Within PET-OMat-S (machine-learned potential), PdCuIn2Bi4 (P3m1, trigonal) (remark: without LO-TO splitting) is found to have a highest Γ-point phonon frequency of 141 1/cm. VRh (Pmma) was studied in PET-OMAD-S (machine-learned potential) (remark: without LO-TO splitting), where its highest Γ-point phonon frequency equals 262 1/cm. Cs2PdZnBr6 (I4/mmm, tetragonal) was studied in PET-MAD-S 1.6 (machine-learned potential) (remark: without LO-TO splitting), where its highest Γ-point phonon frequency equals 321 1/cm. CaMg2BN3 (I4/mmm, tetragonal) was studied in PET-OMAD-S (machine-learned potential) (remark: without LO-TO splitting), where its highest Γ-point phonon frequency equals 1734 1/cm. LaNbCo4 (F-43m, cubic) was studied in MACE-MPA-0 (machine-learned potential) (remark: without LO-TO splitting), where its highest Γ-point phonon frequency equals 258 1/cm. Within r2SCAN, CuNb (Pm-3m) (remark: without LO-TO splitting) is found to have a highest Γ-point phonon frequency of 160 1/cm. Within PBEsol, ScLuAl2O6 (P-3m1) (remark: without LO-TO splitting) is found to have a highest Γ-point phonon frequency of 804 1/cm. ordered AgCl0.5I0.5 (P3m1, trigonal) (under uniaxial strain of +1.5% in the [11-20] direction) was studied in PBEsol (remark: without LO-TO splitting), where its highest Γ-point phonon frequency equals 186 1/cm. Within rVV10, C14H10 (P2_1, monoclinic) (external pressure of 3 GPa) (remark: doubtful: the cell isn't fully relaxed; without LO-TO splitting) is found to have a highest Γ-point phonon frequency of 3167 1/cm. As measured, C14H10 (P21) at ambient pressure has a highest zone-centre phonon of 3088 cm⁻¹ (295 K, Raman scattering). Within PET-OMat-S (machine-learned potential), V4FeTe4 (I4/m, tetragonal) (remark: without LO-TO splitting) is found to have a highest Γ-point phonon frequency of 281 1/cm. ScAuLiAl (F-43m, cubic) was studied in MACE-MPA-0 (machine-learned potential) (remark: without LO-TO splitting), where its highest Γ-point phonon frequency equals 353 1/cm. Within MACE-MPA-0 (machine-learned potential), AuSbO2 (P6_3/mmc, hexagonal) (remark: without LO-TO splitting) is found to have a highest Γ-point phonon frequency of 486 1/cm. Within PET-OMat-S (machine-learned potential), V2Ta4C3N3 (P3m1, trigonal) (remark: without LO-TO splitting) is found to have a highest Γ-point phonon frequency of 691 1/cm. Within MACE-MPA-0 (machine-learned potential), Mg2ZnSnO4 (C2/m, monoclinic) (remark: without LO-TO splitting) is found to have a highest Γ-point phonon frequency of 484 1/cm. Within MACE-MPA-0+D3(BJ) (machine-learned potential), BaB2HfO6 (R-3) (remark: without LO-TO splitting) is found to have a highest Γ-point phonon frequency of 1204 1/cm. Within PET-OMAD-S (machine-learned potential), In5N2Sb3 (Imm2, orthorhombic) (remark: without LO-TO splitting) is found to have a highest Γ-point phonon frequency of 507 1/cm.